Simulation summary

[PET-OMat-S (machine-learned potential)] wolframite-type NiMoO₄, at 5 GPa: average volume per atom = 10.6 Å3/atom
[PBEsol] Be₂Ge₂P₃Bi (space group C2): average volume per atom = 19.4 Å3/atom
[rev-vdW-DF2] Sc₂GeCl₂ (space group R-3m): average volume per atom = 22.1 Å3/atom
[r²SCAN+rVV10] ordered Sn₀.₅Si₀.₅C₃ (space group Amm2), +1% uniaxial strain along [010]: average volume per atom = 15.8 Å3/atom
[rSCAN] ScV2 (space group P6/mmm), +3% biaxial strain in the (0001) plane: average volume per atom = 17.0 Å3/atom
[PBEsol] intermetallic RhCo₂Ru₂Al₅ (space group P4/mmm): average volume per atom = 12.4 Å3/atom
[PBEsol] Mn₄NO (space group I4₁md) (remark: not the ground state): average volume per atom = 10.0 Å3/atom
[PET-OMat-S (machine-learned potential)] CuGaSiSe4 (space group Ama2): average volume per atom = 24.1 Å3/atom
[MACE-MPA-0 (machine-learned potential)] Cs₄CrGeBr₁₂ (space group R-3m): average volume per atom = 37.8 Å3/atom
[PBEsol] intermetallic Pt₂PdNi₄ (space group R3m), no spin: average volume per atom = 12.6 Å3/atom
[CHGNet 0.3.0 (machine-learned potential)] silver copper chloride AgCuCl₆ (space group R-3): average volume per atom = 22.7 Å3/atom
[r2SCAN] Rb₂MnFeC₆N₆ (space group Fm-3m), -0.5% uniaxial strain along [111]: average volume per atom = 15.6 Å3/atom
[optB88-vdW] ordered Sn₂.₅Si₀.₅C₂ (space group Cm): average volume per atom = 19.1 Å3/atom
[LDA] IrNiCuAl (space group Pmmm): average volume per atom = 11.9 Å3/atom
[r2SCAN] intermetallic RuNiCu (space group Imm2), +0.8% uniaxial strain along [010]: average volume per atom = 12.0 Å3/atom
[r²SCAN+rVV10] IrNi3Cu4 (space group Cmm2): average volume per atom = 11.4 Å3/atom
[MACE-MPA-0 (machine-learned potential)] cesium rubidium silver antimonide CsRbAgSb (space group P2₁/m): average volume per atom = 40.9 Å3/atom
[SCAN] intermetallic TiRuIr₂ (space group P4/mmm): average volume per atom = 13.8 Å3/atom
[PBEsol] intermetallic V₂Pt₃ (space group Immm), at 1.5 GPa: average volume per atom = 14.0 Å3/atom
[PBEsol] ordered Mg₀.₂Hg₀.₈S₀.₄Se₀.₆ (space group R3m): average volume per atom = 27.0 Å3/atom
[vdW-DF3-opt1] intermetallic Sc₃RuIr₂Al₃ (space group P-62m), -2.4% uniaxial strain along [0001]: average volume per atom = 16.3 Å3/atom
[HSE06] barium bismuth bromide Ba₂BiBr (space group R-3m), -3% biaxial strain in the (0001) plane: average volume per atom = 42.6 Å3/atom
[EAM (force field)] Ta (space group Fd-3m): average volume per atom = 19.1 Å3/atom [measured: Ta (P-421m): volume = 18.41 Å³/atom (diffraction)]
[r²SCAN+D3(BJ)] titanium platinum selenide Ti₂PtSe₆ (space group C2/m), at 6 GPa: average volume per atom = 19.9 Å3/atom